## Ge2SSe, atomically thin sheet
PBEsol results
a-axis lattice constant: 3.842 Å
mean nearest-neighbor separation: 2.439 Å
distance between the outermost atomic planes: 2.486 Å
d_min(S–first shell): 2.366 Å
longest S–X distance (X = first-shell neighbor): 2.530 Å

## W4GeSi7 (#38)
PBEsol results
theoretical electronic band gap: 0.00 eV

## In2Al5As5Sb2 (#160)
PET-OMAD-S (machine-learned potential) results
frequency of the lowest Γ-point optical mode (negative values denote imaginary frequencies): 18.82 cm-1

## tin monocarbide (SnC) (#186), uniaxial [1-100] strain of +1.5%
HSE03 results
theoretical electronic band gap: 1.49 eV

## In3GaS4, atomically thin sheet
HSE06@PBE results
theoretical electronic band gap: 2.45 eV

## Sr2TiNbO6 (P4/mmm), -1.6% biaxial strain in the (110) plane
PBEsol results
volume: 12.1 Å³ per atom

## lanthanum hexaboride (LaB6) (#221)
LAK results
remark: without LO-TO splitting
highest-frequency Γ mode without LO–TO splitting: 1263 cm-1
experiment: highest zone-centre phonon 1262 cm⁻¹ (single crystal, A1g mode, highest of the Raman-active modes, Raman scattering)

## MoTiN2 (#123)
PET-OMat-S (machine-learned potential) results
remark: without LO-TO splitting
highest-frequency Γ mode without LO–TO splitting: 456 cm-1

## Ba2TiZrO6 (Fm-3m)
PBE results
volume: 14.0 Å³ per atom

## Au2ClBr (#109), (001) in-plane biaxial strain of -3.6%, no out-of-plane cell relaxation
SevenNet-0+D3(BJ) (machine-learned potential) results
strain energy: 10.41 meV atom⁻¹
mean in-plane stress σ_∥ (positive = tensile): -1.722 GPa

## Ga2SeS (#160), under +3.38% shear between [1-100] and [0001]
GW (G0W0 from PBE) results
theoretical E_g^dir: 2.109 eV

## Sr2BiNbO6 (#123)
MACE-MPA-0 (machine-learned potential) results
frequency of the lowest Γ-point optical mode (negative values denote imaginary frequencies): -174.5 cm-1

## AgNaClBr (#156)
PBE results
remark: doubtful: it includes the strain energy of another functional's geometry
formation energy: -1.18 eV atom⁻¹

## Ba2LaNbO6 (#225), in the Ba2LuNbO6 lattice
PBE results
bulk modulus: 196 GPa

## NbMo (#221)
PBE results
theoretical density: 9.349 g/cm³
mean nearest-neighbor separation: 2.793 Å
a-axis lattice constant: 3.225 Å
average of the 12 shortest interatomic distances from the Mo site: 2.937 Å

## SnSi3Ge4 (#25), (001) plane strained biaxially by -1.5%
r2SCAN results
volume: 22.5 Å³ per atom

## YAl2GaN4 (#65), (010) plane strained biaxially by +1.5%
PBE results
theoretical E_g^dir: 1.839 eV

## BaAl2ZrO6 (#155)
PBE results
directional harmonic mean hole mass ⟨1/m_h*⟩⁻¹: 1.102 m0

## RuNiCl6, atomically thin sheet, biaxial strain ε_∥ = +1%
PBEsol results
valence band maximum below the vacuum level: 6.31 eV

## Ga4PAs3 (#38)
PBE0@PBE results
theoretical electronic band gap: 2.25 eV
experiment: Ga4PAs3 (alloy, F-43m): band gap 1.72 eV (film, photoluminescence)

## ZnSiN2 (P3m1), +2% uniaxial strain along [0001], other dimensions held
LDA results
directional harmonic mean hole mass ⟨1/m_h*⟩⁻¹: 0.700 m0
strain energy: 5.403 meV atom⁻¹
tension-positive uniaxial stress: 8.319 GPa

## Sc2ZnPb (#123)
PET-OMat-S (machine-learned potential) results
bulk modulus: 66 GPa

## TaMo (#221)
SevenNet-0 (machine-learned potential) results
Hill shear modulus: 42.20 GPa
Young's modulus E in the Hill approximation: 119.5 GPa
C11: 299.3 GPa
C12: 203.8 GPa
C44: 38.84 GPa
Poisson's ratio (Voigt–Reuss–Hill average): 0.415

## HfNbN2 (P-6m2)
PBE results
mean density of states in a window of roughly ±0.2 eV centred on E_F: 0.348 states/eV per atom
average Fermi velocity: 4.562 10⁵ m/s

## LaCuSTe (#14), (010) plane strained biaxially by +1.5%
PBEsol results
directional harmonic mean hole mass ⟨1/m_h*⟩⁻¹: 0.307 m0
strain energy: 3.530 meV atom⁻¹
mean in-plane stress σ_∥ (positive = tensile): 1.708 GPa

## cadmium diarsenide (CdAs2) (#98), (001) plane strained biaxially by +1%
CHGNet 0.3.0 (machine-learned potential) results
frequency of the lowest Γ-point optical mode (negative values denote imaginary frequencies): 37.73 cm-1

## wurtzite zinc monoxide
HSE06@PBE results
theoretical E_g^dir: 2.514 eV
experiment: band gap 3.35 eV (hexagonal)

## Ga5AlN2P4 (#8)
PBE+D4 results
directional harmonic mean hole mass ⟨1/m_h*⟩⁻¹: 0.272 m0

## BaAl2SnO6 (#155)
MACE-MPA-0 (machine-learned potential) results
formation energy: -2.43 eV atom⁻¹

## K4Cl3Br (R-3m), +3% biaxial strain in the (0001) plane, other dimensions held
RPBE+D3 results
average electron effective mass: 0.45 m0

## Mn2FeTe3 (#155), (0001) plane strained biaxially by -1.5%
r2SCAN results
magnetic moment per atom: 1.80 μB/atom

## TiO2 (P63/mmc)
PBEsol results
remark: doubtful
directional harmonic mean hole mass ⟨1/m_h*⟩⁻¹: 1.424 m0
experiment: TiO2 (anatase, I41/amd): hole mass 0.8 m_e (298 K)